Calculated properties

MACE-MPA-0 (machine-learned potential) gives HfCr3N4 (Cmmm) an energy of formation of -0.75 eV/atom. GGA-PBEsol predicts that gamma-CuBr (F-43m, No. 216) (+3% biaxial strain in the (001) plane, other dimensions held) (remark: without LO-TO splitting) has a top optical phonon of 119 cm-1. As measured, unstrained CuBr (F-43m) has a highest zone-centre phonon of 135 cm⁻¹ (77 K, inelastic neutron scattering). PBE+D3(BJ) gives B$_6$N$_5$Sb (Cm, No. 8) a density of 2.872 g/cm³, a mean distance to the nearest neighbour of 1.519 Å, a lattice constant a of 13.11 Å, a lattice constant b of 2.547 Å, a lattice constant c of 9.984 Å and a β of the conventional cell of 117.1 °. GGA-PBE predicts that PtNiAl$_2$ (Pmn2$_1$, No. 31) (-3% uniaxial strain along [010]) has a longest distance from Al to its first shell of neighbours of 2.892 Å and a mean transverse strain of 0.764 %. GGA-PBEsol predicts that L10 FeNi (P4/mmm) (-3% uniaxial strain along [110], other dimensions held) has a lowest optical phonon at the zone centre (negative if imaginary) of 213.9 cm⁻¹. EAM (force field) gives Fe2Pt3Ni3 (P4mm) a lowest optical phonon at the zone centre (negative if imaginary) of 93.24 cm⁻¹. PBE+SOC predicts that Cs$_2$AgYBr$_6$ (Fm-3m, No. 225) has a volume of 36.9 Å³/atom. GGA-PBE gives AlNbRu$_2$ (P4/mmm, No. 123) an elastic constant C13 of 144.4 GPa, an elastic constant C33 of 396.4 GPa, an elastic constant C44 of 99.50 GPa, a Drude plasma energy (mean over directions) of 3.764 eV, a Drude plasma energy (in the basal plane) of 4.269 eV and a Drude plasma energy (along c) of 2.461 eV.